Calculated properties

- cesium strontium iodide (CsSrI3) (Cmcm): an optimally tuned hybrid with spin-orbit coupling theoretical energy band gap 6.05 eV
- strontium dialuminate (SrAl4O7) (C2/c): hybrid DFT (HSE06) theoretical energy band gap 5.59 eV [measured: SrAl4O7 (C2/c): optical gap = 5.11 eV (powder, doped with 15% Dy3+, combustion synthesis, UV absorption)]
- Sc3PdCu8 (R-3m): DFT (r2SCAN) formation energy per atom -0.26 eV per atom
- (10-12)-oriented Sc3Zr2In3 surface (P6_3/mcm): DFT (r2SCAN) work function Φ 3.96 eV
- RbIr4Sb12 (Im-3): G₀W₀@r²SCAN G0W0 electron lifetime at 2 eV 7.5 fs, G0W0 electron inelastic mean free path at 2 eV 2.9 nm, G0W0 electron inelastic mean free path at 5 eV 1.2 nm, τh at 2 eV (G₀W₀) 14.8 fs, G0W0 hole inelastic mean free path at 2 eV 3.7 nm
- Pt2Sn (I4/mmm): DFT (r2SCAN) cell volume per atom 19.3 Å3/atom
- ScHf5 (P-62m): linear response in r²SCAN dimensionless e-ph coupling constant 0.31
- MnP-type nickel monosilicide: DFT-PBEsol shear modulus of elasticity 89 GPa, Young's modulus (Y) 229 GPa [measured: NiSi (Pnma): Young's modulus = 132 GPa (average in polycrystalline thin film)]
- ScNi4Zn (F-43m): r²SCAN, for the best-conducting or the mean polarisation (remark: above a zero of ε1 at 0.39 eV that is too damped to count) energy of the first plasmon for the polarisation of highest conductivity or averaged over polarisations 12.33 eV
- Al4SiC4 (Pnma): DFT (r2SCAN) B0 181 GPa [measured: Al4SiC4 (P63mc): bulk modulus = 182 GPa (powder, 295 K, energy-dispersive synchrotron X-ray diffraction to 6 GPa)]
- Rb2As3 (Fmmm): r²SCAN+rVV10 density ρ 3.81 g cm⁻³, energy relative to competing phases -22 meV per atom, cohesive energy of the solid 2.71 eV per atom
- Bi2TeSe5 (P2_1/m): r²SCAN+D4 cell volume per atom 32.6 Å3/atom
- CeZr2Pb (Cmcm): DFT (r2SCAN) density ρ 7.87 g cm⁻³, energy relative to competing phases -6 meV per atom, cohesive energy of the solid 4.93 eV per atom, DOS(EF) 0.77 per eV per atom
- zinc-blende GeSi: hybrid DFT (HSE06) Nv*K* (electrons, HSE06) 8.3, HSE06 electron effective mass along the lightest direction 0.28 m_0, effective mass m* of electrons along the axis of largest mass from the HSE06 hybrid functional 0.28 m_0, minimum vertical separation between the two lowest conduction bands near the CBM (HSE06) 0.28 eV, assured Fermi surface complexity factor for electrons from HSE06 8.3, assured conduction-band density of states effective mass at the HSE06 level 1.14 m_0
- (230)-oriented Ag2HgSiSe2S2 surface (Pmn2_1): DFT (r2SCAN) (remark: perhaps lowered by a distortion) specific surface energy 0.21 J m-2
- GaSn2Bi (I-42d): Meep, on r²SCAN+rVV10 wire-grid extinction ratio (ER) at λ = 193 nm 7.3 dB, wire-grid transmittance T at λ = 193 nm 26 %